Simulation summary

A two-dimensional structure of SnTeSe was studied in revPBE (remark: doubtful), where its electron affinity (EA) equals 5.22 eV.
Substitutional vanadium on the Ge site in GeSnO₄ (Cmmm) (1 in 4) was studied in DFT-r2SCAN (remark: doubtful), where its maximum atom-resolved spin moment equals 0.802 μB.
MgZn₃O₄ (Amm2) was studied in SevenNet-l3i5 (machine-learned potential), where its cell volume per atom equals 12.4 Å³ per atom.
ZnI₂O₆ (P3) was studied in SevenNet-l3i5+D3(BJ) (machine-learned potential), where its E_f equals -0.73 eV atom⁻¹.
the (010) W₂MoSi₆ surface (Fmmm) (7.9 Å film) was studied in DFT-PBE, where its DOS within ~0.2 eV of E_F equals 0.591 states/eV per atom.
WTiO₄ (I-4m2) was studied in DFT-PBE, where its c33 equals 220.8 GPa, its c44 equals 56.92 GPa, its Hill-averaged Poisson ratio equals 0.276, its polycrystalline longitudinal elastic wave velocity v_l equals 6.424 km/s, its transverse acoustic velocity v_T in polycrystalline form equals 3.575 km/s and its Debye temperature (elastic) equals 528.9 K.
A neutral Si-on-Fe antisite in Co2FeSi (Fm-3m) (32-atom cell) was studied in DFT-PBE, where its average outward displacement of the defect's nearest neighbors equals -0.048 Å and its largest atomic shift in the host crystal equals 0.048 Å.
Within PBE+D3(BJ), a neutral Si-site vacancy (site 1 of 2) in GeSi₅N₈ (I-4) (28-atom cell, from the pure elements) (remark: doubtful: it includes the strain energy of another functional's geometry) is found to have an E_f of 10.42 eV.
the (11-20) PbSnSeTe surface (R3m) (6.6 Å film) was studied in HSEsol, where its calculated direct gap E_g,dir equals 0.902 eV.
Within DFT-PBEsol, a neutral S vacancy in Pb2STe (R-3m) (28-atom cell) is found to have an average outward displacement of the defect's nearest neighbors of -0.052 Å and a largest atomic shift in the host crystal of 0.068 Å.
The (110) surface of NbNi2In (P4/mmm) (8.9 Å film) was studied in DFT-PBEsol, where its electron work function equals 4.29 eV.
Experimentally, Pd (Fm-3m) has a plasma energy of 6.5 eV (crystalline, Drude fit). Pd (Cmcm) was studied in DFT-PBEsol, where its orientationally averaged unscreened plasma frequency equals 6.616 eV and its direction-averaged resistivity scaling figure of merit (ρ_0λ) equals 4.107 10⁻¹⁶ Ω m².
Substitutional Cl on the C site in TaNb₂CN₂ (P3m1) (1 in 4) was studied in revPBE (remark: doubtful: it includes the strain energy of another functional's geometry), where its substitutional energy equals 1.43 eV.
Within revTPSS, Zr substituting for Ti in TiTaRu2 (P4/mmm) (1 in 8) (remark: doubtful: it includes the strain energy of another functional's geometry) is found to have a substitutional energy of 0.51 eV.
In the lab, MgO (Fm-3m) shows an ionisation energy of 9.1 eV (UPS). the (001) rock salt MgO surface (4.2 Å film) was studied in PBE+D3(BJ), where its VBM depth below vacuum equals 5.28 eV.
Within PET-MAD-S 1.6 (machine-learned potential), a neutral In-site vacancy (10-fold site) in InTe (I4/mcm) (32-atom cell, In-rich) is found to have an E_f of 0.45 eV.
Within DFT-PBE, a neutral O interstitial defect in NbVN₂ (Pmm2) (32-atom cell) is found to have a DOS within ~0.4 eV of E_F of 0.222 states/eV per atom.
Within SevenNet-0 (machine-learned potential), SnSi₂Ge₃ (I-4m2) is found to have a cell volume per atom of 24.1 Å³ per atom.
Within vdW-DF-C09, a neutral B interstitial defect in VMo₃N₄ (P-3m1) (32-atom cell, from the pure elements) (remark: doubtful: it includes the strain energy of another functional's geometry) is found to have an E_f of 4.13 eV.
Within DFT-HSE06, a neutral Hf-site vacancy in a sheet of HfSSe (36-atom cell) is found to have a VBM depth below vacuum of 6.62 eV.
Within DFT-PBEsol, β-SbO₂ (C2/c) is found to have a min. internuclear distance of 1.990 Å.
Measurements on MgSiO3 (Pbca) find an electronic permittivity of 2.76 (along a, 60 K, polarised infrared reflectance). Measurements on MgSiO3 (clinoenstatite, P21/c) find a refractive index of 1.654 (at 589 nm). Measurements on MgSiO3 (enstatite, Pbca) find a size of the birefringence of 0.01 (at 589 nm). Within DFT-PBEsol, akimotoite (MgSiO3) (R-3) is found to have an average high-frequency dielectric constant of 3.160, a long-wavelength refractive index n_∞ averaged over polarisation directions of 1.778 and a n_e − n_o of -0.035.
Within DFT-PBEsol, Zr₆CN₅ (P-3m1) is found to have a DOS within ~0.4 eV of E_F of 0.291 states/eV per atom.
Within DFT-PBE, substitutional Ge on the Sb site in A15 Ta₃Sb (1 in 8) is found to have a lattice parameter a of 5.285 Å, an average bond length at the dopant site (12 nearest neighbors) of 2.911 Å and a change in average atomic volume of -0.825 %.
Within DFT-PBE, A15 Nb₃Ga is found to have a DOS within ~0.4 eV of E_F of 1.257 states/eV per atom.
A two-dimensional structure of AsI₃ (P-31m) (2 layers) was studied in DFT (LDA), where its VBM depth below vacuum equals 6.30 eV.
A neutral P-site vacancy in InAlP₂ (P-4m2) (32-atom cell, from the pure elements) was studied in RPBE (remark: doubtful: it includes the strain energy of another functional's geometry), where its E_f equals 2.89 eV.
In experiments on FeSi (P213), the formation enthalpy is -76.9 kJ/mol (298 K). ε-FeSi was studied in DFT-PBEsol, where its E_f equals -0.63 eV atom⁻¹.
Sc₃InGa₂N₆ (C2/m) was studied in DFT-PBE, where its theoretical density equals 5.804 g/cc, its mean NN distance equals 2.169 Å, its lattice parameter a equals 10.06 Å, its b-axis lattice constant equals 4.478 Å, its length of lattice vector c equals 6.351 Å and its conventional unit-cell parameter β equals 108.8 degrees.
Within DFT-PBE, a neutral N-site vacancy in wurtzite AlN (36-atom cell, N-rich) (remark: doubtful: it includes the strain energy of another functional's geometry) is found to have an E_f of 6.30 eV.
CsK (P4/mmm) was studied in PBEsol+D3(BJ), where its cell volume per atom equals 80.9 Å³ per atom.
In experiments on bulk Al2O3 (θ, C2/m), the band gap is 7.4 eV. Within DFT-PBE, the (001) surface of theta-Al2O3 (C2/m) (16.4 Å film) is found to have a calculated bandgap energy of 2.90 eV.